compound & symmetry & system & theory & remark & result & measured \\
\hline
AlGa$_3$In$_2$N$_6$ & #6 & +1.5% biaxial strain in the (001) plane & PET-OMat-S (machine-learned potential) & - & volume per atom 13.3 A^3/atom & - \\
GaS & #194 & - & LDA (VWN) & doubtful: it includes the strain energy of another functional's geometry & energy difference ΔE with respect to the R$\bar{3}$m phase 231.1 meV/atom & - \\
AlB$_3$P$_4$ & #44 & - & PBE+D3(BJ) & - & formation energy from the elements 0.25 eV/atom & - \\
cubic antiperovskite Ca$_3$NBi & - & - & DFT (PBEsol) & - & theoretical electronic band gap 0.31 eV & - \\
InSe & - & 2D sheet, -1.2% uniaxial strain in its plane, at right angles to a shortest lattice vector & PET-OMAD-S (machine-learned potential) & - & energy difference ΔE with respect to the unstrained lattice 0.685 meV/atom; uniaxial membrane stress (negative in compression) -0.540 N/m & - \\
PdLaKO$_3$ & #12 & - & DFT (PBE) & - & volume per atom 16.6 A^3/atom & volume = 15.97 Å³/atom (294 K, diffraction) \\
MoWSn$_2$Se$_8$ & #44 & +2.4% uniaxial strain along [001] & r²SCAN+rVV10 & - & lattice constant a 3.506 Å; lattice constant b 25.57 Å; unit-cell parameter c 6.272 Å; density 6.785 g/cm3; ⟨d$_{NN}$⟩ 2.639 Å; shortest Mo–neighbor distance in the first coordination shell 2.587 Å & - \\
B$_2$NP & #187 & - & DFT (LDA) & - & formation energy from the elements 0.11 eV/atom & - \\
SnGe$_{11}$ & #156 & - & DFT (PBEsol) & - & G$_{Hill}$ 40.74 GPa; Young's modulus E in the Hill approximation 100.8 GPa; elastic stiffness constant C$_{11}$ 121.4 GPa; elastic stiffness constant C$_{12}$ 41.04 GPa; elastic stiffness constant C$_{13}$ 26.34 GPa; elastic stiffness constant C$_{33}$ 147.0 GPa & - \\
Sb & Pm-3m & at 0.5 GPa & PET-MAD-S 1.6 (machine-learned potential) & - & incompressibility 55 GPa & Sb (trigonal, R-3m) at ambient pressure: bulk modulus = 42 GPa \\
E-phase NiTiSi & - & - & PET-MAD-S 1.6 (machine-learned potential) & - & volume per atom 13.0 A^3/atom & volume = 13.19 Å³/atom (diffraction) \\
TiCaSrO$_4$ & #107 & -2% biaxial strain in the (001) plane & DFT (PBE) & - & directionally averaged hole effective mass (harmonic mean) 1.480 m_0; energy difference ΔE with respect to the unstrained lattice 9.147 meV/atom; average in-plane stress (tensile positive) -5.672 GPa & - \\
B$_4$AlNSb$_4$ & #160 & - & BLYP & doubtful: it includes the strain energy of another functional's geometry & formation energy from the elements 0.16 eV/atom & - \\
MoHfC & #62 & - & DFT (PBE) & - & lattice constant a 11.01 Å; lattice constant b 3.156 Å; unit-cell parameter c 4.952 Å; density 11.06 g/cm3; ⟨d$_{NN}$⟩ 2.168 Å & - \\
Li4CoAuIn2 & R3m & - & DFT (PBE) & - & net magnetization 0.08 μB per atom & - \\
RuCoGeSi & #6 & - & DFT (PBEsol) & doubtful: it includes the strain energy of another functional's geometry & formation energy from the elements -0.39 eV/atom & - \\